First-principles data

When V2CoC [R3m] is calculated with DFT (r2SCAN), the net magnetic moment μ is 0.25 μ_B/atom.
We ran TM on NiPt2Fe [P4/mmm] and found that its net magnetic moment μ is 1.21 μ_B/atom.
When VWS2Te2 [P3m1] (on the lattice of NbWS2Te2) is calculated with DFT (LDA), the net magnetic moment μ is 0.10 μ_B/atom.
We ran DFT-PBEsol on Mn2CoSn [F-43m] (-1% biaxial strain in the (111) plane) (remark: doubtful: a reported test of magnetic order or of stability may not show what is said of it) and found that its net magnetic moment μ is 0.75 μ_B/atom. In the lab, unstrained Mn2CoSn (F-43m) shows a saturation moment per atom of 0.745 μB (polycrystal, 5 K, SQUID).
When MnSr2O2Cl2 [I4/mmm] ([001] axis strained uniaxially by -0.8%) is calculated with DFT (LDA), the net magnetic moment μ is 0.62 μ_B/atom.
We ran hybrid DFT (HSE06) on GaFeBa2 [R3m] and found that its net magnetic moment μ is 0.00 μ_B/atom.
When Ni3Nb [Pm-3m] is calculated with LDA+SOC, the net magnetic moment μ is 0.00 μ_B/atom.
When NiCo3Rh2 [C2/m] is calculated with DFT-PBEsol, the net magnetic moment μ is 1.08 μ_B/atom.
We ran DFT (r2SCAN) on MnRh [Pm-3m] (+1.6% biaxial strain in the (110) plane) and found that its net magnetic moment μ is 2.09 μ_B/atom.
We ran DFT-PBEsol on double perovskite CoFeLa2O6 [R-3] and found that its net magnetic moment μ is 0.50 μ_B/atom.
When NiCr2SnO6 [R3] is calculated with hybrid DFT (HSE06), the net magnetic moment μ is 0.40 μ_B/atom.
When RuKF6 [P312] is calculated with hybrid DFT (HSE06), the net magnetic moment μ is 0.38 μ_B/atom.
When WVSe2Te2 [P3m1] is calculated with MS-PBEl, the net magnetic moment μ is 0.16 μ_B/atom.
When Ba2OsBiO6 [R-3] (at 6 GPa) is calculated with hybrid DFT (HSE06) (remark: not the ground state), the net magnetic moment μ is 0.30 μ_B/atom.
We ran hybrid DFT (HSE06) on Zn2Pd4TiTa [Cmmm] and found that its net magnetic moment μ is 0.17 μ_B/atom.
When Zn3Cd2NiO6 [R3] is calculated with hybrid DFT (HSE06), the net magnetic moment μ is 0.17 μ_B/atom.
When CrFe4Pd [F-43m] is calculated with hybrid DFT (HSE06), the net magnetic moment μ is 2.72 μ_B/atom.
When CoFeTiSi [F-43m] (+0.75% (001) biaxial strain) is calculated with DFT-PBEsol, the net magnetic moment μ is 0.25 μ_B/atom. Experiment gives unstrained CoFeTiSi (F-43m) a saturation moment per atom of 0.3108 μB (magnetometry).
When antiperovskite Co3MgC [Pm-3m] is calculated with hybrid DFT (HSE06) (remark: doubtful: the run may have ended in a false, metastable or unconverged electronic or spin state), the net magnetic moment μ is 1.06 μ_B/atom.
When Ir6FeNb [P-6m2] is calculated with hybrid DFT (HSE06) (remark: not the ground state), the net magnetic moment μ is 0.49 μ_B/atom.
When NbPt2Ni [C2/m] is calculated with vdW-DF-cx, the net magnetic moment μ is 0.00 μ_B/atom.
When CrFe2Pd2 [I4/mmm] (at 3 GPa) is calculated with DFT (r2SCAN) (remark: doubtful), the net magnetic moment μ is 0.60 μ_B/atom.
We ran hybrid DFT (HSE06) on L12 Ni3Mn and found that its net magnetic moment μ is 1.47 μ_B/atom. In the lab, Ni3Mn (Pm-3m) shows a saturation moment per atom of 1.015 μB (ordered, annealed 3 weeks at 470 C, extrapolated to infinite field and 0 K, specific magnetization).
When Mn2Hg2CdO5 [R3m] (using the CdHg2Zn2O5 cell parameters) is calculated with DFT (LDA), the net magnetic moment μ is 0.92 μ_B/atom.